crystal; symmetry; theory; volume [Å3/atom]; experiment
Ge7Te8; Fm-3m; r2SCAN meta-GGA; 27.1; -
beta-AlF3; -; r2SCAN meta-GGA; 12.2; volume = 12.36 Å³/atom (diffraction)
Li5MgN4; P4/m; r2SCAN meta-GGA; 8.7; -
Pd5CuBe3; I4mm; r2SCAN meta-GGA; 12.0; -